Computed values

We ran LDA on Ga1 In1 S3 in No. 12 and found that its theoretical E_g^dir is 0.448 eV. When Ga1 In1 S3 (P61) is measured, the band gap is 2.73 eV (imaging spectroscopic ellipsometry).
We ran HSE06@PBE on As1 Ga3 P2(100) in No. 119 (slab thickness = 5.8 Å) and found that its theoretical E_g^dir is 1.389 eV.
We ran PBEsol+D3(BJ) on a sheet of Ga2TeSe in P3m1 (2 layers) and found that its theoretical E_g^dir is 1.061 eV. In the lab, GaTe0.5Se0.5 (alloy, monoclinic, C2/m) shows a band gap of 1.8 eV (nanostructure, photoluminescence).
When Ga1 In5 N6(10-10) in No. 157 (slab thickness = 5.2 Å) is calculated with PBEsol, the theoretical E_g^dir is 0.319 eV.
We ran HSE06+D3(BJ) on ilmenite-type sodium niobium oxide in No. 148 and found that its theoretical E_g^dir is 5.611 eV. Experimentally, NaNbO3 (Pbcm) has a smallest direct gap of 4.45 eV (295 K, spectroscopic ellipsometry).
We ran r²SCAN+D3(BJ) on a 2D sheet of In1 S1 Sb1 Te2 in No. 160 (2-layer) and found that its theoretical E_g^dir is 0.979 eV.
When β-gallia is calculated with PBE+D3(BJ), the theoretical E_g^dir is 1.920 eV. In experiments on it, the smallest direct gap is 4.9 eV (β, ARPES).
When B3 N2 P1(100) in No. 44 (slab thickness = 6.9 Å) is calculated with HSE06@PBE, the theoretical E_g^dir is 2.772 eV.
When the (110) surface of IrSbS in Pmn21 (12.1 Å film) is calculated with LDA, the theoretical E_g^dir is 0.328 eV.
We ran HSE06 on As1 Ga1 In1 P1(11-20) in No. 160 (slab thickness = 8.1 Å) and found that its theoretical E_g^dir is 2.033 eV.
We ran PBE+D3 on the (010) surface of BaCa2F6 in Immm (8.7 Å film) and found that its theoretical E_g^dir is 5.015 eV.
We ran vdW-DF-cx on the (010) surface of Na2SeO4 in Fddd (5.2 Å film) and found that its theoretical E_g^dir is 3.769 eV.
We ran PBEsol on Al3 As1 Sb2(11-20) in No. 156 (slab thickness = 4.2 Å) and found that its theoretical E_g^dir is 1.658 eV.
When wurtzite mercuric telluride(11-20) in No. 186 (slab thickness = 11.5 Å) is calculated with r²SCAN+rVV10, the theoretical E_g^dir is 0.862 eV. Experimentally, bulk HgTe (zincblende, F-43m) has a band gap of 0.0 eV (298 K, zero-gap, direct).
We ran PBE+D3 on the (110) facet of cubic diamond (carbon) (H-terminated 18.9 Å slab) and found that its theoretical E_g^dir is 1.945 eV. When bulk C (diamond, Fd-3m) is measured, the smallest direct gap is 7.02 eV (single crystal, 295 K, reflectance).
We ran GLLB-SC on a 2D sheet of α-hafnium nitride chloride (2-layer) and found that its theoretical E_g^dir is 3.811 eV. In experiments on bulk HfNCl (R-3m), the smallest direct gap is 4.0 eV (powder, optical spectroscopy).
We ran HSE06@PBE on Ga2AlN3 in P3m1 and found that its theoretical E_g^dir is 3.646 eV. Experimentally, Ga2AlN3 (alloy, P63mc) has a band gap of 4.09 eV (film, photoluminescence peak).
We ran r²SCAN on wurtzite magnesium sulphide(10-10) in No. 186 (slab thickness = 10.5 Å) and found that its theoretical E_g^dir is 3.884 eV.
When Mg1 O4 Zn3(11-20) in No. 156 (slab thickness = 6.5 Å) is calculated with vdW-DF-C09, the theoretical E_g^dir is 1.971 eV. When Mg1 O4 Zn3 (alloy, P63mc) is measured, the band gap is 3.83 eV (film, optical absorption).
When 4H-germanium(0001) (H-terminated 13.3 Å slab) is calculated with PBE (remark: doubtful: the gap is so narrow that the bands may be crossed or inverted), the theoretical E_g^dir is 0.132 eV.
When a sheet of WMoSSe3 in Cm (2 layers) is calculated with HSE06@PBE, the theoretical E_g^dir is 1.916 eV.
We ran HSE06@PBE on C1 Hf1 K4 S6(010) in No. 44 (slab thickness = 5.7 Å) and found that its theoretical E_g^dir is 3.035 eV.
We ran RPBE on AlTaO4 (aluminium tantalate) in No. 15 and found that its theoretical E_g^dir is 3.415 eV.
We ran WC on Se2 Te3 Zn5(11-20) in No. 160 (slab thickness = 8.5 Å) and found that its theoretical E_g^dir is 1.903 eV.
We ran HSE06@PBE on the (11-20) surface of CsICl2 in R-3m (6.0 Å film) and found that its theoretical E_g^dir is 3.645 eV.
When the (100) facet of HfZrO4 (HZO) in No. 119 (slab thickness = 4.0 Å) is calculated with HSE06@PBE, the theoretical E_g^dir is 6.135 eV.
When the (11-20) surface of GeSi3C3Sn in R3m (6.7 Å film) is calculated with r²SCAN, the theoretical E_g^dir is 0.604 eV.
We ran PBEsol on Bi1 Sb1 Se1 Te2 in No. 8 and found that its theoretical E_g^dir is 0.155 eV.
We ran GLLB-SC on In1 N2 Sc1(001) in No. 141 (slab thickness = 4.5 Å) and found that its theoretical E_g^dir is 1.331 eV.
When B-tantalum(V) oxide in No. 15 is calculated with r²SCAN, the theoretical E_g^dir is 3.793 eV. Measurements on Ta2O5 (Amm2) find a band gap of 4.0 eV (powder, diffuse reflectance).
When zinc-blende SiSn(110) (H-terminated 4.3 Å slab) is calculated with HSE06@PBE, the theoretical E_g^dir is 2.614 eV.
We ran PBE+D3 on a 2D sheet of Bi2 Se1 Te2 in No. 160 (2-layer) and found that its theoretical E_g^dir is 0.614 eV. In the lab, bulk Bi2 Se1 Te2 (R-3m) shows a band gap of 0.3 eV.